Calculated properties

rhombohedral ScCuO2, (11-20)-plane biaxial strain: +1%
functional: r²SCAN
theoretical Eg: 2.42 eV
expt.: unstrained ScCuO2 (3-layer polytype, R-3m): optical gap 3.88 eV (powder, UV-vis absorption spectra)

PbSn2S3 (space group P-3m1, #164), fixed PbSn2Se3 cell
functional: HSE06
theoretical Eg: 0.38 eV

epsilon-Cu3Sn (space group Pmmn, #59), (010)-plane biaxial strain: -2.4%
functional: r²SCAN
softest optical mode frequency at q = 0 (negative if unstable): 98.12 cm⁻¹

Li2SrTiO4 (space group I-42m, #121)
functional: PBEsol+DMFT
maximum dynamically screened moment of a d shell in the paramagnetic state: 0.000 μB
largest instantaneous d-electron local moment: 1.214 μB

Pb7Si (space group P-43m, #215)
functional: PET-OMat-S (machine-learned potential)
ΔEf: 0.34 eV atom⁻¹

CdHfO3 (space group R-3, #148)
functional: r²SCAN
ε(0): 15.2

CaIr2O6 (space group P-31m, #162)
functional: PBEsol
electronic DOS in a window of about ±0.2 eV centered on the Fermi energy: 0.747 states/eV per atom
spin polarisation in the vicinity of the Fermi level: 58.79 %
largest local spin magnetic moment μ_spin: 0.554 μB

Ag2Rh5 (space group I4/mmm), +1% uniaxial strain along [001]
functional: r²SCAN
electronic DOS in a window of about ±0.2 eV centered on the Fermi energy: 1.117 states/eV per atom
energy relative to the unstrained structure: 0.809 meV/atom
longitudinal stress in uniaxial tension (+) or compression (−): 1.746 GPa

ordered Ba0.75Sr0.25O (space group Pm-3m, #221), [110], [001] shear strain component = +1.5%
functional: r²SCAN
average nearest-neighbor distance: 2.731 Å
minimum first-shell distance around Sr: 2.731 Å
maximum distance from Sr to its first-shell neighbors: 2.731 Å

ordered Cs1.5Rb0.5AuBi (space group Pm, #6)
functional: r²SCAN
mass per unit volume: 6.176 g cm⁻³
average nearest-neighbor distance: 3.203 Å
lattice parameter a: 6.720 Å
lattice parameter b: 7.439 Å
c: 7.505 Å
∠(a, c) of the conventional cell: 111.8 deg

ordered PbS0.5Se0.25Te0.25 (space group Cm, #8)
functional: PBEsol
effective mass of electrons: 0.49 m_e

In2Se5 (space group I4/m)
functional: PBEsol
ε(0): 22.1

SrMn2Bi2 (space group P-3m1, #164)
functional: WC
remark: not the ground state
electronic DOS in a window of about ±0.2 eV centered on the Fermi energy: 0.830 states/eV per atom
spin polarisation in the vicinity of the Fermi level: -58.68 %
largest local spin magnetic moment μ_spin: 4.292 μB

SnSi8C (space group R3m)
functional: BEEF-vdW
electronic DOS in a window of about ±0.2 eV centered on the Fermi energy: 0.097 states/eV per atom

Bi2AsN (space group P4/mmm, #123)
functional: PET-OMat-S (machine-learned potential)
remark: without LO-TO splitting
highest phonon wavenumber at q = 0 (without LO–TO splitting): 122 cm⁻¹

BeCdGe2P4 (space group I-4)
functional: r²SCAN
directionally averaged hole effective mass (harmonic mean): 0.247 m_e
Voigt–Reuss–Hill shear modulus: 51.57 GPa
aggregate Young's modulus Y (VRH): 127.9 GPa
highest zone-center phonon frequency of the computed cell: 518.0 cm⁻¹
enthalpy of mixing ΔH_mix from the I-42d end members CdGeP2 and BeGeP2: 43.79 meV/atom
VRH Poisson's ratio: 0.240

Cd4SO3 (space group P-43m, #215)
functional: r²SCAN
volume per atom: 18.4 Å³ per atom

Rb2NaInF6 (space group I4/m), +3.6% biaxial strain in the (110) plane
functional: BLYP+D3(BJ)
volume per atom: 17.7 Å³ per atom

Rh2NiZn4 (space group I4/mmm, #139)
functional: PBEsol
softest optical mode frequency at q = 0 (negative if unstable): 57.85 cm⁻¹
e-ph resistivity at 300 K (I ∥ ab): 5.338 micro-ohm cm
c-axis resistivity due to electron-phonon scattering at 300 K: 8.975 micro-ohm cm
total EPC strength λ: 0.102
electron mean free path λ (300 K): 36.01 nm

KSeO2F (space group P21/m, #11), uniaxial [100] strain of +1.6%, laterally clamped
functional: evGW0@r²SCAN
theoretical minimum vertical band gap: 7.623 eV

AgHg2Ga (space group R3m, #160)
functional: LDA
ΔEf: 0.03 eV atom⁻¹

TiTe2 (space group I4/mmm, #139)
functional: HSE06
remark: doubtful: it includes the strain energy of another functional's geometry
ΔEf: -0.36 eV atom⁻¹
expt.: TiTe2 (P-3m1): formation enthalpy -50.9 kcal/mol, or -0.736 eV/atom

RuAsTe (space group P21/c, #14), [100], [010] shear strain component = +3.6%
functional: HSE06
theoretical minimum vertical band gap: 1.859 eV
energy relative to the unstrained structure: 8.709 meV/atom
σ_shear: 3.973 GPa

CoCu2In (space group P4/mmm), on the lattice of PdCu2In
functional: TASK
theoretical Eg: 0.00 eV